Calculated properties

## BiAgMg in No. 129
DFT-PBEsol results
elastic constant C33: 81.70 GPa
elastic constant C44: 4.02 GPa
Poisson's ratio (Hill average): 0.417
longitudinal speed of sound in a polycrystal: 2.860 km/s
transverse speed of sound in a polycrystal: 1.077 km/s
elastic Debye temperature: 127.7 K

## Ca2Y2AgAuTe6 in Amm2
DFT-PBEsol results
volume: 28.1 Å³ per atom

## VBi2SbO8 in No. 82, at 5 GPa
DFT-PBEsol results
lowest optical phonon at the zone centre (negative if imaginary): 59.00 cm⁻¹
mean electronic relative permittivity: 6.758
long-wavelength refractive index (mean over directions): 2.600
birefringence (extraordinary less ordinary index): -0.097

## Hg3As2I2 in No. 12, at 1 GPa
r2SCAN+D3(BJ) results
longest distance from Hg to its first shell of neighbours: 3.077 Å
change in volume: -3.675 %

## NaScS2 in No. 166
PET-OMAD-S (machine-learned potential) results
energy of formation: -1.53 eV per atom

## NaLi2BiI6 in R3
hybrid DFT (HSE06) results
calculated smallest direct gap: 3.530 eV

## HfSc2MgO6 in No. 148
hybrid DFT (HSE06) results
calculated smallest direct gap: 6.571 eV
hole mass (harmonic mean over directions): 2.696 m_e

## zinc-blende GaSb in F-43m
hybrid DFT (HSE06) results
calculated band gap: 0.81 eV
lab value: band gap = 0.72 eV (zinc blende, 300 K, optical absorption)

## ordered In0.25Ga0.25Al0.5N in No. 160, -1.2% equibiaxial strain in (0001)
DFT-PBEsol results
energy relative to the unstrained cell: 4.550 meV/atom
mean in-plane stress, positive in tension: -4.861 GPa

## ScAlN2 in R3m, at 12 GPa
DFT (r2SCAN) results
lowest optical phonon at the zone centre (negative if imaginary): 159.3 cm⁻¹
mean lattice thermal conductivity at 300 K: 86.62 W/(m K)
lattice thermal conductivity across the c axis at 300 K: 105.2 W/(m K)
lattice thermal conductivity along the c axis at 300 K: 49.42 W/(m K)
mean lattice thermal conductivity at 300 K with a single isotope of each element: 86.69 W/(m K)

## MgNbPt2 in Cmmm
SevenNet-l3i5 (machine-learned potential) results
volume: 16.6 Å³ per atom

## θ-TaN
r2SCAN+SOC results
density of states within about 0.2 eV of the Fermi level: 0.028 states/eV per atom

## Zn5CdTe6 in No. 115
hybrid DFT (HSE06) results
calculated smallest direct gap: 2.071 eV

## PbZnAg2Te4 in No. 121, at 3 GPa
optB88-vdW results
remark: without LO-TO splitting
top optical phonon: 192 cm⁻¹

## Al4TiY in No. 216
MACE-MPA-0 (machine-learned potential) results
energy of formation: -0.39 eV per atom

## Al2In3As2NP2 in No. 8
DFT (r2SCAN) results
density: 4.740 g/cm³
mean distance to the nearest neighbour: 2.279 Å
lattice constant a: 20.59 Å
lattice constant b: 3.989 Å
lattice constant c: 5.521 Å
β of the conventional cell: 105.3 °

## In3PAs2 in No. 186
GFN1-xTB (tight binding) results
remark: without LO-TO splitting
top optical phonon: 339 cm⁻¹

## 27R-SiC in No. 160, +1.6% equibiaxial strain in (0001)
DFT (r2SCAN) results
static permittivity: 10.1
lab value: unstrained SiC (6H, P63mc): static permittivity = 9.7 (298 K)

## MgFeNi2C in P4/mmm
OFR2 results
remark: doubtful
volume: 11.0 Å³ per atom

## ZnRuCs2C6N6 in No. 225
DFT (r2SCAN) results
hole mass (harmonic mean over directions): 1.885 m_e

## FeB-type TiSi in Pnma, -0.8% biaxial strain in the (100) plane
DFT (r2SCAN) results
lowest optical phonon at the zone centre (negative if imaginary): 176.2 cm⁻¹

## PdNi5B6 in No. 8
DFT-PBEsol results
energy of formation: -0.10 eV per atom

## TlNiSc2 in No. 123
hybrid DFT (HSE06) results
bulk modulus: 86 GPa

## FeNi3 in I4/mmm
DFT-PBEsol results
volume: 10.6 Å³ per atom
lab value: FeNi3 (Pm-3m): volume = 11.14 Å³/atom (diffraction)

## Fe2MnGd2 in No. 71
PBEsol+SOC results
net moment: 2.58 μB per atom

## InGa2BAs4 in R3m, -0.8% biaxial strain in the (0001) plane
PET-MAD-S 1.6 (machine-learned potential) results
remark: without LO-TO splitting
top optical phonon: 622 cm⁻¹

## AgPtIn2 in No. 123
hybrid DFT (HSE06) results
energy of formation: -0.29 eV per atom

## CuCa2N2 in No. 139
DFT (r2SCAN) results
volume: 15.3 Å³ per atom

## rhombohedral BN
DD-RSH-CAM results
calculated band gap: 6.45 eV
lab value: optical gap = 5.95 eV (3-layer polytype, 8 K, micro-photoluminescence)

## B19 IrW
optB88-vdW results
density of states within about 0.2 eV of the Fermi level: 0.648 states/eV per atom
mean Fermi velocity: 5.691 10⁵ m/s

## In4ZnP4Se in No. 160
DFT (r2SCAN) results
remark: without LO-TO splitting
top optical phonon: 355 cm⁻¹

## MgCdHg2S4 in Cm
DFT-PBEsol results
lowest optical phonon at the zone centre (negative if imaginary): 26.17 cm⁻¹